Computed values

monoclinic NbGaO4 (space group C2/m)
functional: HSE06
unit-cell parameter a: 12.48 Å
lattice parameter b: 3.784 Å
length of lattice vector c: 6.606 Å
ρ_calc: 5.068 g/cm³
mean distance to the closest neighbouring atom: 1.876 Å
cell angle beta (conventional cell): 107.9 degrees
experiment: a = 12.66, b = 3.792, c = 6.615 Å (diffraction, on the paper's own axes)

AuPt2Zn (space group I-4m2), -3% biaxial strain in the (001) plane
functional: r2SCAN
unit-cell parameter a: 3.896 Å
length of lattice vector c: 8.016 Å
ρ_calc: 17.81 g/cm³
mean distance to the closest neighbouring atom: 2.755 Å
minimum first-shell coordination distance d_min of Zn: 2.755 Å
longest Zn bond length in the first coordination shell: 2.795 Å

triclinic BiS2 (space group P-1)
functional: PBEsol
unit-cell parameter a: 4.033 Å
lattice parameter b: 5.558 Å
length of lattice vector c: 7.698 Å
ρ_calc: 5.759 g/cm³
mean distance to the closest neighbouring atom: 2.453 Å
average nearest-neighbor distance for sulfur atoms: 2.369 Å

tetragonal Mo5W2Ta (space group I4/mmm)
functional: r2SCAN
unit-cell parameter a: 4.481 Å
length of lattice vector c: 12.71 Å
ρ_calc: 13.38 g/cm³
mean distance to the closest neighbouring atom: 2.737 Å

beta-Al2TiO5 (space group Cmcm)
functional: r2SCAN
unit-cell parameter a: 3.592 Å
lattice parameter b: 9.347 Å
length of lattice vector c: 9.671 Å
ρ_calc: 3.720 g/cm³
mean distance to the closest neighbouring atom: 1.849 Å
minimum first-shell coordination distance d_min of Ti: 1.832 Å
experiment: a = 3.6 Å (pseudobrookite, Cmcm setting, single-crystal X-ray diffraction, on the paper's own axes), density = 3.73 g/cm³ (theoretical (X-ray) density)

IrN2 (space group P21/c), +0.75% uniaxial strain along [100]
functional: HSE06
unit-cell parameter a: 4.837 Å
lattice parameter b: 4.867 Å
length of lattice vector c: 4.841 Å
ρ_calc: 13.51 g/cm³
mean distance to the closest neighbouring atom: 1.620 Å
minimum first-shell coordination distance d_min of N: 1.416 Å

orthorhombic Al3Ga3P4Sb2 (space group Pmm2)
functional: r2SCAN
unit-cell parameter a: 4.020 Å
lattice parameter b: 12.07 Å
length of lattice vector c: 5.684 Å
ρ_calc: 3.958 g/cm³
mean distance to the closest neighbouring atom: 2.412 Å

tetragonal Ta2Si (space group I4/mcm), -1.2% (110) biaxial strain
functional: r2SCAN
unit-cell parameter a: 6.162 Å
length of lattice vector c: 4.983 Å
ρ_calc: 13.70 g/cm³
mean distance to the closest neighbouring atom: 2.578 Å
minimum first-shell coordination distance d_min of Ta: 2.607 Å
longest Ta bond length in the first coordination shell: 3.292 Å
experiment: unstrained Ta2Si (CuAl2 type, I4/mcm): a = 6.157, c = 5.04 Å; unstrained Ta2Si (tetragonal, I4/mcm): density = 13.54 g/cm³ (X-ray density)

Na2Pd3 (space group C2/m)
functional: PBEsol
unit-cell parameter a: 6.769 Å
lattice parameter b: 8.849 Å
length of lattice vector c: 4.433 Å
ρ_calc: 6.044 g/cm³
mean distance to the closest neighbouring atom: 2.693 Å
average distance d_avg from Pd to the 4 nearest atoms: 2.569 Å

tetragonal AgPd3Hf2 (space group P4mm), -0.5% axial strain in the [001] direction
functional: r2SCAN
unit-cell parameter a: 3.450 Å
length of lattice vector c: 8.652 Å
ρ_calc: 12.64 g/cm³
mean distance to the closest neighbouring atom: 2.789 Å
minimum first-shell coordination distance d_min of Hf: 2.747 Å
longest Hf bond length in the first coordination shell: 3.023 Å

orthorhombic TaB (space group Cmcm), -0.8% (001) biaxial strain
functional: r2SCAN
unit-cell parameter a: 3.251 Å
lattice parameter b: 8.617 Å
length of lattice vector c: 3.170 Å
ρ_calc: 14.35 g/cm³
mean distance to the closest neighbouring atom: 2.141 Å
minimum first-shell coordination distance d_min of Ta: 2.385 Å
experiment: TaB (Cmcm): a = 3.279, b = 8.67, c = 3.155 Å (polycrystal, X-ray diffraction, on the paper's own axes); unstrained TaB (CrB type, Cmcm): density = 14190 kg/m³

orthorhombic AlZnZr2 (space group Pmmm)
functional: r2SCAN
unit-cell parameter a: 3.035 Å
lattice parameter b: 4.016 Å
length of lattice vector c: 6.165 Å
ρ_calc: 6.074 g/cm³
mean distance to the closest neighbouring atom: 2.947 Å

monoclinic LaSe2 (space group C2/m)
functional: PBEsol
unit-cell parameter a: 8.221 Å
lattice parameter b: 5.361 Å
length of lattice vector c: 7.849 Å
ρ_calc: 5.775 g/cm³
mean distance to the closest neighbouring atom: 2.808 Å
average distance d_avg from La to the 8 nearest atoms: 3.077 Å

SnGe2Si5 (space group Pmm2)
functional: r2SCAN
unit-cell parameter a: 3.979 Å
lattice parameter b: 3.982 Å
length of lattice vector c: 11.30 Å
ρ_calc: 3.751 g/cm³
mean distance to the closest neighbouring atom: 2.420 Å
minimum first-shell coordination distance d_min of Ge: 2.412 Å

triclinic Sn2BeMgP2As2 (space group P1)
functional: HSE06
unit-cell parameter a: 5.699 Å
lattice parameter b: 5.704 Å
length of lattice vector c: 7.009 Å
ρ_calc: 4.278 g/cm³
mean distance to the closest neighbouring atom: 2.347 Å
minimum first-shell coordination distance d_min of Be: 2.197 Å

monoclinic CaO2 (space group C2/c), +2% axial strain in the [010] direction
functional: r2SCAN
unit-cell parameter a: 7.053 Å
lattice parameter b: 3.628 Å
length of lattice vector c: 6.649 Å
ρ_calc: 3.214 g/cm³
mean distance to the closest neighbouring atom: 1.790 Å
minimum first-shell coordination distance d_min of O: 1.490 Å
experiment: unstrained CaO2 (I4/mmm): density = 3.23 g/cm³